Computed values

Within r2SCAN, the (011) surface of ScNiCu in Cmcm (no spin) is found to have a surface energy γ of 1.57 J/m2. Within HSE06, MgTeO4 in P2_1/c, No. 14 is found to have a calculated lowest direct bandgap of 3.30 eV. Nd2ThSi4 in Immm was studied in r2SCAN, where its density equals 6.69 g/cm3, its formation energy with respect to competing phases equals -7 meV atom⁻¹ and its electronic DOS g(EF) equals 0.41 per eV per atom. Within r2SCAN, La2Cu2Sn in Cmmm, No. 65 is found to have a total magnetic moment per atom of 0.00 μB/atom. Within HSE06, Sr3Ir2O9 in R-3c is found to have an atomic volume of 13.2 A^3/atom. Within r2SCAN, the Li2Ga2GeS6 (111) surface in Fdd2, No. 43 (another cut of the same face) is found to have a surface energy γ of 0.42 J/m2. Within r²SCAN+rVV10, Bi2GeTe4 in R-3m, No. 166 is found to have a density of 7.31 g/cm3, a formation energy with respect to competing phases of 22 meV atom⁻¹ and an energy of cohesion of 2.93 eV/atom. In the lab, Bi2GeTe4 (R-3m) shows a density of 7.512 g/cm³ (trigonal, calculated from X-ray cell). Within r²SCAN+rVV10, delta-YH2 in Fm-3m is found to have a total magnetic moment per atom of 0.00 μB/atom. RaAu2Bi4 in P42/mnm was studied in r²SCAN+rVV10, where its density equals 11.55 g/cm3, its formation energy with respect to competing phases equals 72 meV atom⁻¹, its energy of cohesion equals 3.09 eV/atom and its electronic DOS g(EF) equals 0.51 per eV per atom. the fcc elemental lead (331) surface was studied in r2SCAN, where its WF equals 3.81 eV. When Pb (fcc, Fm-3m) is measured, the work function is 4.25 eV (photoelectric emission). the LiSc2GaO (101) surface in P4/mmm, No. 123 was studied in r2SCAN, where its surface energy γ equals 1.44 J/m2. LuBi15Zr16O56 in R-3m, No. 166 was studied in HSE06, where its calculated band gap equals 4.01 eV. A Fe atom occupying an Y lattice site (Fe(Y)) in α-YPS was studied in the study of a defect (r²SCAN, against HSE06's band edges), where its E_f(defect) at EF = (EV + EC)/2 for the most favorable chemical potentials equals 0.55 eV. Within HSE06, Mg2Ti3O8 in P6_3mc, No. 186 is found to have a calculated lowest direct bandgap of 4.57 eV, a density of 3.77 g/cm3 and a formation energy with respect to competing phases of 48 meV atom⁻¹. HgBeS2 in I-42d was studied in r2SCAN, where its total magnetic moment per atom equals 0.00 μB/atom. Within r2SCAN, the C3A (001) surface in I4/mmm, No. 139 is found to have an Ead of H2O on a metal(loid) cation of -0.88 eV, an Ead of NH3 on a metal(loid) cation of -0.66 eV and an adsorption energy difference (H2O minus NH3) at a metal or metalloid cation site of -0.22 eV. Within G0W0 with spin-orbit coupling, Ca2HfO4 in Pbca is found to have a calculated band gap of 6.91 eV. Li2BaMg(PO4)2 in P-3 was studied in r²SCAN+U, scaled to measurement, where its Eem(Mn²⁺) from r²SCAN+U equals 2.06 eV. Ho5SbTe5 in C2/m was studied in HSE06 (remark: 4f levels left out), where its calculated band gap equals 0.00 eV. Pr2Tb3Si4 in P21/c was studied in r2SCAN, where its modulus of rigidity equals 45 GPa and its Young's modulus of elasticity equals 112 GPa. Within r²SCAN+U+rVV10, SrCuF4 in I4/mcm, No. 140 is found to have a maximum magnetic moment on an individual atom of 0.79 μB, a magnetization of 0.00 T and a min(E_non-FM) − EFM of -1 meV per magnetic atom. Within r2SCAN, WN in Fm-3m is found to have an atomic volume of 10.2 A^3/atom. When WN (P-6m2) is measured, the volume is 10.23 Å³/atom (diffraction). Y3Au3Sb4 in I-43d, No. 220 was studied in DD-r²SCANH with spin-orbit coupling, where its calculated band gap equals 0.83 eV. Within an estimate of Ce³⁺'s light (r²SCAN+U ΔSCF and a learned potential's force constants, scaled to measurement), BaZnSiO4 in P63 is found to have an est. Ce(III) 5d-to-4f transition energy in emission of 3.60 eV. BiIn2Te3 in P-3m1, No. 164 was studied in r²SCAN+rVV10, where its formation energy equals -0.31 eV/atom. Within r2SCAN, Mn2Fe5Al in I4/mmm, No. 139 is found to have an atomic volume of 12.4 A^3/atom. BaLaCuTe3 in Cmcm, No. 63 was studied in the study of doping limits (r²SCAN, against HSE06's band edges), where its upper limit of the Fermi level under n-type doping, measured down from the CBM equals 0.32 eV and its p-type pinning energy relative to the VBM equals 0.14 eV. the Mg2Ag5Ga3 (101) surface in C2/c, No. 15 was studied in r2SCAN, where its WF equals 4.41 eV. The (11-21) surface of Zr6NiGa2 in P-62m was studied in r2SCAN, where its surface energy γ equals 1.73 J/m2. gadolinium orthovanadate in I4_1/a, No. 88 was studied in r2SCAN, where its atomic volume equals 12.2 A^3/atom. In the lab, GdVO4 (I41/amd) shows a volume of 13.63 Å³/atom (diffraction). YFe2B2 in I4/mmm, No. 139 was studied in r2SCAN, where its elongation of the equilibrium morphology equals 1, its ECS flatness equals 1.18, its proportion of the equilibrium particle surface occupied by the dominant facet type equals 40 %, its average surface energy of the equilibrium crystal shape equals 2.131 J/m2, its E_f of a 5 nm nanoparticle equals -0.140 eV/atom and its Wulff shape sphericity Ψ equals 0.95. Within r2SCAN, interstitial O in Pd4Au3 in Immm is found to have an Eb of one added O atom of -0.83 eV, a relaxation volume Ω_rel of an interstitial oxygen atom of 12.9 Å3 and a net spin moment change of the simulation cell after inserting one oxygen atom of 0.00 μB.